Calculated properties

According to TM, ordered In0.5Al0.5Se (R-3m, no. 166) has a volume of 23 A^3/atom.
At the PET-OMat-S (machine-learned potential) level, ZrPtGe (Pnma) shows a volume of 17 A^3/atom. When ZrPtGe (Pnma) is measured, the volume is 16.91 Å³/atom (295 K, diffraction).
According to r2SCAN, ScAgZn2 (Fm-3m, no. 225) has a volume of 16 A^3/atom.
At the HSE06 level, pilsenite (Bi4Te3) (R-3m, no. 166) shows a volume of 35 A^3/atom. Measurements on Bi4Te3 (R-3m) find a volume of 34.22 Å³/atom (diffraction).